{"compound": "Zr3PdSi3 (zirconium palladium silicide)", "space_group": "#12", "method": "r²SCAN", "calculated VBM–CBM gap [eV]": 0.00}
{"compound": "LaAgSeSO8", "space_group": "P3m1", "system": "-1.2% biaxial strain in the (0001) plane", "method": "HSE", "calculated VBM–CBM gap [eV]": 4.88}
{"compound": "intermetallic LaMn2", "space_group": "#227", "method": "HSE", "remark": "not the ground state", "calculated VBM–CBM gap [eV]": 0.00}
{"compound": "In5N4Sb", "space_group": "#160", "method": "vdW-DF", "calculated VBM–CBM gap [eV]": 0.00}
{"compound": "intermetallic Ag2Zn3Tl3", "space_group": "#155", "method": "DFT-LDA", "calculated VBM–CBM gap [eV]": 0.00}
{"compound": "Sr2SnO4 (strontium tin oxide)", "space_group": "#138", "method": "HSE", "calculated VBM–CBM gap [eV]": 4.61, "measured": "Sr2SnO4 (Cmce): optical gap = 4.6 eV (roughly, at an unstated temperature, by optical absorption)"}
{"compound": "BiSbTe3", "system": "2D sheet, +1% uniaxial strain along the shortest lattice vector", "method": "HSEsol", "calculated VBM–CBM gap [eV]": 1.11}
{"compound": "Cu2HgSiSeS2Te", "space_group": "Cm", "system": "+2% uniaxial strain along [001]", "method": "revM11", "calculated VBM–CBM gap [eV]": 5.73}
{"compound": "TaNi7", "space_group": "Fm-3m", "method": "mBEEF", "calculated VBM–CBM gap [eV]": 0.00}
{"compound": "MnAs2Se2", "space_group": "P-3m1", "method": "HSE", "calculated VBM–CBM gap [eV]": 0.00}
{"compound": "SnC2N2Se2", "space_group": "#2", "system": "at 1 gigapascals", "method": "GW (G₀W₀@r²SCAN)", "calculated VBM–CBM gap [eV]": 3.37}
{"compound": "PbMgZn2Te4 (lead magnesium zinc telluride)", "space_group": "#156", "method": "HSE12", "calculated VBM–CBM gap [eV]": 1.80}
{"compound": "CrCdSi4O10", "space_group": "#130", "system": "in the unit cell of MgCrSi4O10", "method": "GGA-PBEsol", "calculated VBM–CBM gap [eV]": 1.07}
{"compound": "NiRhPdGa", "space_group": "F-43m", "system": "+2% biaxial strain in the (001) plane", "method": "PBEsol+DMFT", "calculated VBM–CBM gap [eV]": 0.00}
{"compound": "LiCuS", "space_group": "Pnma", "method": "HSE", "calculated VBM–CBM gap [eV]": 1.91, "measured": "LiCuS (phase not stated): optical gap = 2.0 eV (assuming indirect transition, sputtered film, optical transmission and reflection)"}
{"compound": "Ag5Co2S4Br", "space_group": "Imm2", "method": "DFT-LDA", "calculated VBM–CBM gap [eV]": 0.00}
{"compound": "C7H4Cl2O", "space_group": "#4", "system": "-1.5% (001) biaxial strain", "method": "r²SCAN+D4", "calculated VBM–CBM gap [eV]": 2.97}
{"compound": "Ti3C2Si MAX phase", "system": "+3% (10-10) biaxial strain", "method": "HSE", "calculated VBM–CBM gap [eV]": 0.00, "measured": "unstrained Ti3C2Si (P63/mmc): band gap = 0 eV (a metal, no gap)"}
{"compound": "MoInOF2", "space_group": "P4/mmm", "method": "LDA+SOC", "calculated VBM–CBM gap [eV]": 0.00}
{"compound": "NbTi2SSe5", "space_group": "P3m1", "system": "+1% biaxial strain in the (0001) plane", "method": "HSE", "calculated VBM–CBM gap [eV]": 0.00}
{"compound": "Ga2Hg2S3Te", "space_group": "#6", "method": "r²SCAN", "calculated VBM–CBM gap [eV]": 0.00}
{"compound": "W4Ru5Al", "space_group": "P4/mmm", "method": "r²SCAN", "calculated VBM–CBM gap [eV]": 0.00}
{"compound": "intermetallic Nb6Cr5Ni", "space_group": "#71", "method": "HISS", "calculated VBM–CBM gap [eV]": 0.00}
{"compound": "MgZnHg4Se6 (magnesium zinc mercury selenide)", "space_group": "#8", "method": "HSE", "calculated VBM–CBM gap [eV]": 0.74}